Simulation summary

DFT (r2SCAN) gives CuTl$_{3}$F$_{6}$ in C2/m a maximum atomic magnetic moment μ$_{max}$ of 1.13 μB, a magnetization of 0.00 T and a lowest energy among non-FM spin configurations, referenced to FM of -36.7 meV per magnetic atom. r2SCAN+U predicts that V$_{3}$Li$_{5}$Te$_{7}$O$_{30}$ in P1 (remark: the magnetic order is undecided) has a maximum atomic magnetic moment μ$_{max}$ of 0.78 μB, a magnetization of 0.00 T and a lowest energy among non-FM spin configurations, referenced to FM of 0.0 meV per magnetic atom. r2SCAN+rVV10 gives ordered CsI$_{0.8}$Br$_{0.2}$ in P4/mmm a mass per unit volume of 4.62 g/cm3, a ΔE vs. competing phases of 5 meV per atom and a cohesive energy of 2.97 eV/atom. r2SCAN+rVV10 gives BeAgAsO$_{4}$ in R-3m a mean atomic volume of 12.8 Å^3/atom. r2SCAN+U+rVV10 predicts that CoNiTl$_{2}$Cl$_{6}$ in P2/m has a mean atomic volume of 23.6 Å^3/atom. DFT (r2SCAN) predicts that a (0001)-oriented surface of Al$_{3}$Co$_{2}$ in P-3m1 has a vacuum work function of 4.46 eV. DFT (r2SCAN) predicts that NiCrP$_{4}$ in P2$_{1}$2$_{1}$2 (without spin polarization) has a computed energy band gap of 0.00 eV. DFT (r2SCAN) predicts that MnAgTeI in Cc has a ΔH$_{f}$ of -0.42 eV/atom. r2SCAN+U predicts that ZnPbF$_{6}$ in R-3 has a mean atomic volume of 13.8 Å^3/atom. Measurements on it find a volume of 13.86 Å³/atom (diffraction). DFT (r2SCAN) gives BeEu$_{3}$ON$_{2}$ in P4/mmm a net magnetic moment μ of 2.99 Bohr magnetons per atom. DFT (r2SCAN) gives Ce2NiGe6 in C2/m a maximum atomic magnetic moment μ$_{max}$ of 0.86 μB, a magnetization of 0.00 T, a spin polarization ratio at the Fermi energy (absolute value) of 0.0 % and a lowest energy among non-FM spin configurations, referenced to FM of -6 meV per magnetic atom. DFT-PBE gives Fe3Ge in Pm-3m a mass per unit volume of 8.29 g/cm3, a ΔE vs. competing phases of 5 meV per atom, a cohesive energy of 4.71 eV/atom and a N(E$_{F}$) of 0.71 per eV per atom.